With r2SCAN+U, scaled to measurement, we obtain for Mg2ZnO3 (#164) a Mn²⁺ luminescence energy from r2SCAN+U of 1.75 eV.
With derived from a search for surface states (r2SCAN), we obtain for Cu2BeSiTe4 (#82) (remark: may differ on a face or cut of like energy; a learned potential puts a cut that couldn't be used 0.05 J/m² lower) a surface-to-bulk band gap ratio (semilocal DFT) of 0.00 %.
With TASK, we obtain for SrTiSi3O9 (#188) a computed TASK band gap indirectness (E_dir − E_g) of 0.03 eV.
Calculations on Ag16Be8Si8Te31S (#1) with HSEsol yield a heat of formation of -0.2 eV/atom.
With r2SCAN+rVV10, we obtain for Cu2CdGeS4 (#7) a crystallographic density D_x of 4.67 g cm⁻³, a signed distance to the hull of all other phases (positive above) of 9 meV atom⁻¹ and an E_coh per atom of 3.75 eV/atom. In experiments on Cu2CdGeS4 (orthorhombic, Pmn21), the density is 4.6067 g/cm³ (from X-ray cell).
With DFT (r2SCAN), we obtain for BiV47N24 (#8) a crystallographic density D_x of 6.45 g cm⁻³, a signed distance to the hull of all other phases (positive above) of 82 meV atom⁻¹, an E_coh per atom of 5.68 eV/atom and a density of states at the Fermi energy of 0.53 per eV per atom.
Calculations on K2PdC2 (#164) with hybrid DFT (HSE06) yield a computed E_g (direct) of 2.31 eV, a computed SOC-corrected band gap of 2.21 eV, a crystallographic density D_x of 2.86 g cm⁻³ and a signed distance to the hull of all other phases (positive above) of -5 meV atom⁻¹. Experiment gives K2PdC2 (P-3m1) a smallest direct gap of 2.55 eV (powder, diffuse reflectance) and an optical gap of 2.55 eV (at the absorption edge's inflection point, at an unstated temperature, by diffuse reflectance, on a powder).
Calculations on MgCdTe2 (#31) with DD-RSH-CAM yield a computed DD-RSH-CAM band gap of 2.89 eV.
With r2SCAN+rVV10, we obtain for the (010) Sr3Rh2Sb3 surface (#63) an E_vac − E_F of 2.4 eV.
Calculations on MnCoGa (#107) with DFT (r2SCAN) yield a net spin moment of 1.7 μ_B/atom.
With DFT (r2SCAN), we obtain for Ag3P11 (#8) a volume per atom of 21 A^3/atom. As measured, Ag3P11 (Cm) has a volume of 20.31 Å³/atom (diffraction).
With DFT (r2SCAN), we obtain for the (101) surface of Sc5Te4Se (C2/m) a surface energy per unit area of 0.5 J/m².
With r2SCAN+rVV10, we obtain for La4Ru2Cl (#166) a heat of formation of -0.8 eV/atom.
With an optimally tuned hybrid with spin-orbit coupling, we obtain for MgSiAsP (#24) a computed band gap of 2.1 eV.
Calculations on Sm6NpO12 (#148) with DFT (r2SCAN) (remark: 4f moments left out; the magnetic order is undecided) yield a net spin moment of 0.1 μ_B/atom.
With RPBE, we obtain for the (113) surface of Sc2RuGa8 (P4/mmm) a RPBE adsorption energy of N of -0.36 eV.
Calculations on AgCu8B8C31N32 (#8) with DFT (r2SCAN) yield a shear modulus of 7 GPa and a modulus of elasticity of 21 GPa.
With DFT (r2SCAN), we obtain for the (001) Ni5B3 surface (#140) (spin-restricted) an E_vac − E_F of 5.3 eV.
Calculations on the (0001) surface of NaPt3B (P6/mmm) with DFT (PBEsol) yield an E_vac − E_F of 4.0 eV.
With DFT (r2SCAN), we obtain for CrTiVTe4 (#8) an elongation of the equilibrium crystal shape of 1.033, a flatness of the crystal's equilibrium form of 1.56, a fractional area of the dominant set of symmetry-equivalent faces on the Wulff polyhedron of 43 %, a weighted surface energy of the Wulff shape of 0.43 J/m², a formation energy at a particle size of 5 nm of -0.551 eV/atom and an equilibrium crystal shape (ECS) sphericity Ψ of 0.85.
Calculations on H at an interstitial site in Mo2AlC MAX phase (#194) with DFT (r2SCAN) yield a binding energy of an extra hydrogen atom to the host lattice of -0.67 eV, a lattice volume expansion due to a single hydrogen interstitial of 1.5 Å^3 and a change in total magnetization of the cell upon insertion of one H atom of 0.00 Bohr magnetons.
Calculations on SrAcTl2 (#225) with DFT (r2SCAN) yield a shear modulus of 15 GPa and a modulus of elasticity of 41 GPa.
With DFT (r2SCAN), we obtain for Sr2AgGe2 (#12) a K_0 of 42 GPa.
With hybrid DFT (HSE06), we obtain for Cu2HgSiSeS3 (Cm) a computed band gap of 1.4 eV.